DFT results

compound & symmetry & system & theory & remark & result & experimental value \\
\hline
TaMo2 & P4/mmm & neutral Mo vacancy (next to 8 Mo), 24-atom cell, Ta-rich & r2SCAN & - & formation energy 4.27 eV & - \\
TiMnSb(001) & No. 129 & 12.1 Å slab & r2SCAN+rVV10 & - & density of states within about 0.2 eV of the Fermi level 0.448 states/eV per atom & - \\
In$_2$CrMnO$_6$ & No. 1 & P$_{\mathrm{O}}$ (site 4 of 6), substituted fraction x = 1/18 & r2SCAN+rVV10 & - & net spin moment of the cell 20 μB; largest spin moment on one atom 3.505 μB & - \\
Ti$_3$Pd$_5$ & No. 123 & In$_{\mathrm{Ti}}$ (next to 9 Pd and 5 Ti), 16.7% In substitution & AM05 & - & density of states within about 0.4 eV of the Fermi level 0.685 states/eV per atom & - \\
ScHfZn$_2$ & - & (110)-oriented film, about 9 Å thick, with zirconium in place of the outermost hafnium & PBEsol & - & density of states within about 0.2 eV of the Fermi level 0.937 states/eV per atom & - \\
Ir$_4$Co$_5$(110) & No. 139 & 11.0 Å slab & r2SCAN & - & density of states within about 0.2 eV of the Fermi level 1.082 states/eV per atom; spin polarisation near the Fermi level -23.67 %; largest spin moment on one atom 2.115 μB & - \\
Ti$_3$Ir$_2$NiIn$_2$Al(010) & No. 38 & 6.3 Å slab & r2SCAN+rVV10 & - & density of states within about 0.2 eV of the Fermi level 1.015 states/eV per atom & - \\
Mg$_{14}$NiSn & No. 187 & neutral B$_{\mathrm{i}}$, 32-atom simulation cell & rMS-RPBEl & - & density of states within about 0.4 eV of the Fermi level 0.377 states/eV per atom & - \\
NbV3Cr2Co2 & I4mm & - & LDA & doubtful: it includes the strain energy of another functional's geometry & energy of mixing from V2CrCo and Nb2CrCo in the P4/mmm structure 48.20 meV/atom & - \\
SrTaF$_7$ & No. 11 & Se$_{\mathrm{F}}$ (site 3 of 5), substituted fraction x = 1/28 & r2SCAN+D3(BJ) & - & net spin moment of the cell 1 μB; largest spin moment on one atom 0.658 μB & - \\
CoNi2Zn & I4/mmm & (100) surface, 5.3 Å film & MACE-MPA-0 (machine-learned potential) & - & surface energy 1.94 J/m2 & - \\
Cs$_2$SrPb$_2$Se$_4$ & No. 12 & neutral V$_{\mathrm{Se}}$ (7-fold site), relative to the pure elements, supercell of 27 atoms & r2SCAN+SOC & doubtful: it includes the strain energy of another functional's geometry & formation energy 2.66 eV & - \\
Hf$_2$IrPd & - & (001)-oriented film, around 9 Å in thickness, indices relative to the ordered structure's axes & HSE06 & - & density of states within about 0.2 eV of the Fermi level 0.532 states/eV per atom & - \\
strontium scandate (SrSc$_2$O$_4$) & No. 63 & - & r2SCAN & - & formation energy -3.65 eV/atom & - \\
CaAg$_6$Ga$_4$ & No. 187 & - & PBEsol+D3(BJ) & - & density of states within about 0.4 eV of the Fermi level 0.350 states/eV per atom & - \\
nickel(II) tungstate (NiWO$_4$) & No. 14 & - & r2SCAN & - & volume 10.8 Å³/atom & NiWO4 (P2/c): volume = 10.65 Å³/atom (diffraction) \\